In5GaP6 (P3m1) (-1.5% uniaxial strain along [0001]) was studied in GFN1-xTB (tight binding), where its strain energy equals 1.789 meV per atom and its applied uniaxial stress (σ > 0 for tension) equals -1.422 GPa. AgNO3 (R-3c) was studied in DFT-PBE, where its atomic volume equals 14.0 A^3/atom. When AgNO3 (Pbca) is measured, the volume is 12.97 Å³/atom (diffraction). Within DFT-PBE, HfSnO4 (Cmmm) (+1% (001) biaxial strain) is found to have a longest center-to-vertex distance in the O coordination polyhedron of 2.122 Å and a lattice strain perpendicular to the (001) planes of -0.599 %. Within DFT-PBE, BaYAs (I4/mmm) (+2% biaxial strain parallel to (110), zero out-of-plane strain) is found to have a nearest-neighbor distance averaged over all atoms of 2.976 Å, a shortest As–neighbor distance in the first coordination shell of 2.888 Å and a longest center-to-vertex distance in the As coordination polyhedron of 3.547 Å. Within DFT (LDA), perovskite CsCdF3 (-2.4% biaxial strain parallel to (001), zero out-of-plane strain) is found to have a strain energy of 12.09 meV per atom and an average in-plane stress (tensile positive) of -5.126 GPa. YGaO3 (P3m1) was studied in DFT-PBE (remark: doubtful), where its static k value equals 13.7. NaCl-type ScSb was studied in DFT (LDA) (remark: without LO-TO splitting), where its ω_max(Γ) equals 228 cm^-1. Ti4Pt3PdSi8 (Pm) was studied in DFT-PBE, where its atomic volume equals 15.8 A^3/atom. Within DFT-PBE, InGaO3 (R32) (-1.5% biaxial strain in the (11-20) plane, other dimensions held) is found to have a computed Eg of 1.60 eV. Experimentally, unstrained InGaO3 (β-Ga2O3 type, C2/m) has a band gap of 3.3 eV (approximate). Within GW (G₀W₀@PBE), dolomite CaMgC2O6 is found to have a computed Eg of 8.33 eV. alpha-CuAlCl4 was studied in DFT-PBEsol (remark: without LO-TO splitting), where its ω_max(Γ) equals 500 cm^-1. CaZn3Cr4O12 (Im-3) was studied in PBE+U, where its maximum spin magnetic moment on a single atom equals 2.270 μB. Within DFT-PBEsol, LaPb2TaO6 (C2/m) (-1.2% biaxial strain in the (001) plane) is found to have a reciprocal of the direction-averaged inverse hole effective mass of 0.835 m0, a strain energy of 2.110 meV per atom and an average in-plane stress (tensile positive) of -1.769 GPa. Within PET-OMat-S (machine-learned potential), zinc-blende GaSb (F-43m) (on the lattice of GaBi) is found to have a polycrystalline P-wave velocity of 3.433 km/s, a transverse acoustic velocity vT in polycrystalline form of 2.237 km/s and a Debye temperature from elastic constants of 225.7 K. In experiments on unstrained GaSb (F-43m), the longitudinal speed of sound is 4.26 km/s (298 K) and the transverse speed of sound is 2.52 km/s. In experiments on unstrained GaSb (zincblende, F-43m), the Debye temperature is 266 K (300 K). A sheet of ZrSn3S8 (+2.4% biaxial strain in its plane) was studied in DFT (LDA), where its reciprocal of the direction-averaged inverse hole effective mass equals 0.387 m0. Ca2OsGaO6 (Fm-3m) was studied in DFT (r2SCAN) (remark: not the ground state), where its magnetic moment equals 0.30 μB per atom.